First-principles data

Ti3SeS2 in P-6m2, Hf substituting for Ti (next to 3 S and 3 Se), 1 in 12
functional: PBE
energy of substitution: 0.04 eV

perovskite BaZrS3(100) surface in Pnma, 10.8 Å film
functional: HSE06
electron affinity (EA): 4.51 eV

tetragonal Ti2AgIn in P4mm, neutral antisite In on the Ti sublattice (next to 2 Ag, 4 In and 8 Ti), 32-atom cell
functional: r2SCAN+SOC
electronic DOS in a window of about ±0.4 eV centered on the Fermi energy: 0.783 states/eV per atom

cubic ZnSe(110) surface, 6.0 Å film
functional: HSE06
E_vac − E_VBM: 6.28 eV
measured: ionisation energy 6.82 eV ((110) face)

polar orthorhombic ZrO2
functional: PBEsol
volume: 11.2 Å^3/atom
measured: volume 11.28 Å³/atom (diffraction)

hexagonal GdH3O3(0001) surface, 7.2 Å film
functional: CHGNet 0.3.0 (machine-learned potential)
surface energy σ: 0.40 J/m²

TiCuAl4 in P4/nmm
functional: LDA
electronic DOS in a window of about ±0.4 eV centered on the Fermi energy: 0.701 states/eV per atom

orthorhombic ordered Ba0.5Ca0.5Ga4 in Cmmm
functional: MACE-MPA-0 (machine-learned potential)
volume: 22.2 Å^3/atom

rhombohedral NbV2MoO6 in R3, Ti-on-Nb substitution, 1 in 4
functional: r2SCAN+rVV10
remark: doubtful: it includes the strain energy of another functional's geometry
energy of substitution: -5.02 eV

ScPdSb, (110) film, about 9 Å thick (on the ordered crystal's own axes), with Ga for the outermost Sb
functional: PBE
electronic DOS in a window of about ±0.2 eV centered on the Fermi energy: 0.552 states/eV per atom

monoclinic ordered Mg0.8Zn0.2O(100) surface in C2/m, 8.6 Å film
functional: SCAN
remark: doubtful: it includes the strain energy of another functional's geometry
surface energy σ: 3.33 J/m²

fluorite-type SrF2(111) surface, 6.6 Å film
functional: WC
calculated lowest direct band-gap energy E_dir: 6.619 eV

C49-TiSi2(001) surface, 8.9 Å film
functional: PBE
remark: doubtful: it includes the strain energy of another functional's geometry
surface energy σ: 1.57 J/m²

ZrGa2 in Cmmm, (010) surface, 6.5 Å film
functional: PBE
avg. NN distance rNN: 2.827 Å
slab thickness between the outermost nuclei: 4.512 Å
separation of the closest pair of atoms: 2.776 Å

monoclinic ordered Cd0.4Zn0.6S in Cm, neutral antisite S on the Cd sublattice (site 1 of 2), 30-atom cell
functional: HSE06@PBE
calculated widest DOS gap near the Fermi level EF: 1.835 eV
calculated energy gap between occupied and unoccupied states: 1.835 eV

rhombohedral ZnSiO3 in R3c
functional: SevenNet-l3i5 (machine-learned potential)
elastic stiffness c44: 106.5 GPa
ω_max(Γ) of the simulation cell: 762.4 1/cm
Hill-averaged Poisson ratio: 0.272
isotropic aggregate VP: 8.562 km/s
vt (polycrystal): 4.795 km/s
Debye temperature (elastic): 771.8 K

rhombohedral ordered Ge0.75Si0.25 in R-3m, under +1% of biaxial strain in the (0001) plane ({111} on the underlying cubic axes)
functional: GFN1-xTB (tight binding)
calculated energy gap between occupied and unoccupied states: 0.069 eV

zinc-blende CdTe in F-43m, (110) surface, 6.9 Å film
functional: PBE
calculated bandgap: 1.61 eV
measured: bulk CdTe (zincblende, F-43m): band gap 1.43 eV (298 K)

orthorhombic NbPt2Si3 in Pmc21
functional: r²SCAN
unit-cell edge length a: 3.556 Å
length of lattice vector b: 9.363 Å
c lattice constant: 5.515 Å

tetragonal Ti2ZrCN2(110) surface in I4mm, 6.6 Å film
functional: r²SCAN
work function Φ: 2.86 eV

YSeH in P-6m2, neutral Y vacancy, 24-atom cell
functional: PBEsol
remark: doubtful
net spin magnetic moment per cell: 0.238 μ_B
maximum site-projected spin moment: 0.021 μ_B

rhombohedral BiSbSTe2 in R3m, freestanding sheet, 2 layers
functional: LDA+SOC
remark: doubtful
electron affinity (EA): 5.00 eV

tetragonal Ni4CuAl5 in P4/m
functional: r²SCAN
unit-cell edge length a: 6.473 Å
c lattice constant: 2.847 Å

trigonal Ta2NbC3 in P-3m1, neutral vacant C site (next to 6 Ta), 24-atom cell, from the pure elements
functional: PBEsol
formation enthalpy: 0.72 eV

diamond-cubic Ge in Fd-3m, (001) surface, 8.6 Å film, hydrogen-capped
functional: PBE
E_vac − E_VBM: 4.85 eV

monoclinic ordered Mg0.25Zn0.75O(010) surface in Cm, 4.9 Å film
functional: PBE
calculated bandgap: 1.86 eV
measured: Mg0.25Zn0.75O (alloy, wurtzite, P63mc): band gap 3.8 eV (film, 300 K, optical absorption)

monoclinic TiMoGeSi3 in C2
functional: PBE
remark: doubtful: it includes the strain energy of another functional's geometry
E_form: -0.38 eV/atom

SrAl2Si2, film, in (11-20) orientation,, about 8 Å thick (on the ordered crystal's own axes), with Y for the outermost Sr
functional: PBEsol
avg. NN distance rNN: 2.596 Å
distance between the outermost atomic planes: 6.541 Å
nearest-neighbour distance from a substitution site to the rest of the slab: 2.843 Å

orthorhombic PdNiGeSi(110) surface in Pmm2, 7.1 Å film
functional: PBEsol
work function Φ: 4.81 eV

cubic GeSi2N4 in Fd-3m
functional: revPBE
remark: doubtful: it includes the strain energy of another functional's geometry
E_form: -0.60 eV/atom

1T-NiTe2 in P-3m1
functional: PBEsol
electronic DOS in a window of about ±0.2 eV centered on the Fermi energy: 0.528 states/eV per atom
mean carrier speed at the Fermi energy: 6.185 10⁵ m/s

HfO2, film, in (100) orientation,, about 9 Å thick, with Sn for the outermost Hf
functional: r²SCAN
E_vac − E_VBM: 5.59 eV